First-principles data

CdZnSi2P4 in I-4 | HSE | calculated electronic band gap: 2.13 eV
cubic zinc telluride | DD-r²SCANH with spin-orbit coupling | calculated electronic band gap: 2.29 eV; vs lab value: band gap = 2.3 eV (300 K)
lithium ditungstate in P-1, #2 | HSE | calculated electronic band gap: 5.23 eV; vs lab value: optical gap = 4.03 eV (powder, absorption onset in UV-Vis diffuse reflectance)
strontium zinc oxide in Pnma, #62 | r²SCAN | calculated electronic band gap: 2.77 eV; vs lab value: SrZnO2 (Pnma): band gap = 3.95 eV (nanostructure, optical absorption edge)